(101)-oriented AuAl surface (Pnma)
functional: LDA
workfunction: 5.01 eV

(001)-oriented ScW2Mo surface (P4/nmm)
functional: PBEsol
surface energy: 0.86 J/m^2

Na2Pd2In (P21/m), no spin
functional: r2SCAN+rVV10
ρ: 6.05 g cm⁻³
atomization energy per atom: 3.06 eV atom⁻¹
N(E_F): 0.357 per eV per atom

BaLa3Ga4 (Pmmn)
functional: r2SCAN
ρ: 5.76 g cm⁻³
formation energy with respect to competing phases: 34 meV/atom
atomization energy per atom: 3.77 eV atom⁻¹
N(E_F): 0.79 per eV per atom

CsPmTe2 (R-3m)
functional: HSE06
remark: 4f levels left out
theoretical smallest direct gap: 2.67 eV
theoretical SOC-corrected band gap: 1.59 eV

ZrGe2Si (Cmcm)
functional: r2SCAN
shear modulus G: 79 GPa
Young's modulus E: 192 GPa

CuP2 (P21/c)
functional: HSE06
theoretical energy gap: 1.50 eV
lab value: band gap = 1.51 eV (optical absorption edge at room temperature)

ordered Ta0.25Nb0.75C (Cmmm)
functional: r2SCAN
shear modulus G: 219 GPa
Young's modulus E: 535 GPa

Sr3NiCu2 (Cmcm)
functional: PBEsol
V/N: 26.1 Å^3/atom

Mg2SiTe4 (I-4)
functional: r2SCAN+rVV10
V/N: 32.2 Å^3/atom

(100)-oriented LaIn3 surface (Pm-3m)
functional: r2SCAN
surface energy: 0.81 J/m^2

GaTiTeSeSCl (P-3m1)
functional: r2SCAN+D4
magnetic moment: 0.00 μB per atom

Hg36O35(O3) (P1)
functional: HSE06
theoretical energy gap: 2.91 eV

Mg23GeN16 (P1)
functional: r2SCANh
theoretical energy gap: 1.23 eV

ZnTiN2 (Pm)
functional: derived from HSE06, and from the study of doping limits (r2SCAN+rVV10, against HSE06's band edges)
separation of the n-type and p-type Fermi-level pinning energies: 0.29 eV

(001)-oriented SiAsS surface (Pnna), against: water
functional: band alignment (HSE06, as a correction to r2SCAN+rVV10)
band-edge margin for hydrogen production at pH 7 with the HSE06 hybrid functional: 0.65 eV
band-edge overpotential for oxygen evolution χ(O₂) at pH 7 (HSE06): 0.95 eV
HSE06 limiting driving force for water splitting at pH 7 on the most stable surface: 0.65 eV

Li2SrMo6Se6S2 (P1)
functional: r2SCAN+rVV10
ρ: 6.09 g cm⁻³
formation energy with respect to competing phases: 16 meV/atom
atomization energy per atom: 4.73 eV atom⁻¹

Ta2MoO8 (Cmcm), element: Mo
functional: PBEsol+U+V (U and V by linear response)
PBEsol+U+V max. site moment: 0.00 Bohr magnetons

Li2CdSiSe4 (Pmn21)
functional: r2SCAN+rVV10
bulk modulus B_0: 39 GPa

LiHfSnP3 (P-3m1)
functional: r2SCAN+rVV10
E_f: -0.64 eV atom⁻¹

Ni3CoTe8 (R-3m)
functional: r2SCAN
bulk modulus B_0: 40 GPa

Cu6Te2Se (P-3m1)
functional: r2SCAN
magnetic moment: 0.00 μB per atom

Tl2MgS2 (Ibam)
functional: r2SCAN+rVV10
ρ: 6.18 g cm⁻³
formation energy with respect to competing phases: 111 meV/atom
atomization energy per atom: 3.34 eV atom⁻¹

Mo2Te3 (C2/m)
functional: r2SCAN+rVV10
remark: the magnetic order is undecided
site magnetic moment (max.): 0.10 Bohr magnetons
saturation magnetisation μ_0M_s: 0.01 T
unsigned degree of spin polarisation at E_F: 14 %
FM stabilisation energy against the most favourable competing order: 1 meV per magnetic atom